First-principles data

formula  space group  case  theory  ionization energy [eV]  expt.
rhombohedral NaLi4NBr2(11-20) slab  R-3m, #166  slab thickness = 7.6 Å  HSE12s  4.06  -
rhombohedral CdAlAsSe(11-20) slab  R3m, #160  slab thickness = 8.2 Å  HSE06 hybrid DFT  6.08  -
tetragonal AlSb(001) slab  P42/mnm, #136  slab thickness = 10.9 Å  r2SCAN meta-GGA  5.04  AlSb (phase not stated): ionisation energy 5.22 eV (photothreshold)
SrSnO3  R-3c  (11-20) surface, 11.5 Å film  HISS  7.83  SrSnO3 (Pnma): ionisation energy 8.024 eV (film, 11 nm, in situ UPS)